DFT results

| formula | symmetry | case | experiment | theory | remark | result |
|---|---|---|---|---|---|---|
| tetragonal Sn₂TiO₄ | P4₂/mbc | Sc-on-Ti substitution (Sc_Ti), 1-in-4 replacement | - | r2SCAN meta-GGA | - | lattice parameter along the a axis 8.490 Å; length of lattice vector c 6.020 Å; average distance from the dopant site to its 6 nearest neighbors 2.100 Å; volumetric strain based on volume per atom 0.587 % |
| Sc3PtGa2Al3 | P-62m | - | - | r2SCAN meta-GGA | - | lattice parameter along the a axis 6.677 Å; length of lattice vector c 4.109 Å; ρ_calc 5.761 g/cm³; nearest-neighbor distance averaged over all atoms 2.669 Å; smallest interatomic separation 2.593 Å |
| rhombohedral MgNi₂IrO₆ | R3 | Sn-on-Ni substitution (Sn_Ni) (site 1 of 2), 1-in-8 replacement | - | r2SCAN meta-GGA | doubtful | lattice parameter along the a axis 5.075 Å; length of lattice vector c 13.70 Å; average distance from the dopant site to its 6 nearest neighbors 2.064 Å; volumetric strain based on volume per atom 2.613 % |
| trigonal SrRu₂O₆ | P3̄1m | - | a = 5.201, c = 5.23 Å (293 K, X-ray powder diffraction) | r2SCAN meta-GGA | - | lattice parameter along the a axis 5.267 Å; length of lattice vector c 5.110 Å |
| Ga7PAs4Sb2 | Imm2 | Ge substituting for As (site 4 of 4), 1 in 8 | - | r2SCAN meta-GGA | - | lattice parameter along the a axis 4.082 Å; length of lattice vector b 4.078 Å; length of lattice vector c 40.47 Å; average distance from the dopant site to its 4 nearest neighbors 2.430 Å; volumetric strain based on volume per atom 0.143 % |
| cubic HfAu₂Al | Fm3̄m | Zn-on-Au substitution (Zn_Au), 1-in-16 replacement | - | r2SCAN meta-GGA | - | lattice parameter along the a axis 6.566 Å; average distance from the dopant site to its 8 nearest neighbors 2.880 Å; volumetric strain based on volume per atom -0.306 % |
| rocksalt magnesium selenide | - | Hf-on-Mg substitution (Hf_Mg), 1-in-16 replacement | - | r2SCAN meta-GGA | - | lattice parameter along the a axis 5.475 Å; average distance from the dopant site to its 6 nearest neighbors 2.736 Å; volumetric strain based on volume per atom 0.621 % |
| orthorhombic Zr₂Zn₃Ga₃ | Pmmm | - | - | r2SCAN meta-GGA | - | lattice parameter along the a axis 3.991 Å; length of lattice vector b 4.036 Å; length of lattice vector c 8.161 Å |
| triclinic ordered In₀.₅Ga₀.₅P₀.₇₅Sb₀.₂₅ | P1 | Si-on-Ga substitution (Si_Ga) (site 2 of 2), 1-in-8 replacement | - | r2SCAN meta-GGA | - | lattice parameter along the a axis 4.157 Å; length of lattice vector b 7.138 Å; length of lattice vector c 7.145 Å; average distance from the dopant site to its 4 nearest neighbors 2.375 Å; volumetric strain based on volume per atom 0.057 % |
| monoclinic CsRbTe₃ | Cc | Se-on-Te substitution (Se_Te) (5-fold site), 1-in-18 replacement | - | GGA-PBEsol | - | lattice parameter along the a axis 8.351 Å; length of lattice vector b 11.80 Å; length of lattice vector c 8.241 Å; average distance from the dopant site to its 2 nearest neighbors 2.634 Å; volumetric strain based on volume per atom -0.471 % |
| hexagonal Sc₂N | P6₃mc | - | - | r2SCAN meta-GGA | - | lattice parameter along the a axis 3.226 Å; length of lattice vector c 10.70 Å; ρ_calc 3.580 g/cm³; nearest-neighbor distance averaged over all atoms 2.218 Å; smallest interatomic separation 2.204 Å |
| RuSn | Pm-3m | - | - | r2SCAN meta-GGA | - | lattice parameter along the a axis 3.207 Å |
| cubic TiAu₂Al | Fm3̄m | Ag-on-Au substitution (Ag_Au), 1-in-16 replacement | - | r2SCAN meta-GGA | - | lattice parameter along the a axis 6.413 Å; average distance from the dopant site to its 8 nearest neighbors 2.830 Å; volumetric strain based on volume per atom 0.058 % |
| orthorhombic CaAuAl₂ | Cmcm | - | - | r2SCAN meta-GGA | - | lattice parameter along the a axis 4.335 Å; length of lattice vector b 10.47 Å; length of lattice vector c 7.076 Å; ρ_calc 6.016 g/cm³; nearest-neighbor distance averaged over all atoms 2.716 Å; smallest interatomic separation 2.632 Å |
| IrPdZnSn | I-4m2 | - | - | r2SCAN meta-GGA | - | lattice parameter along the a axis 4.156 Å; length of lattice vector c 7.202 Å |
| rhombohedral ScIn₂CrO₆ | R3 | Sn-on-Cr substitution (Sn_Cr), 1-in-4 replacement | - | r2SCAN meta-GGA | - | lattice parameter along the a axis 5.376 Å; length of lattice vector c 14.24 Å; average distance from the dopant site to its 6 nearest neighbors 2.082 Å; volumetric strain based on volume per atom 2.259 % |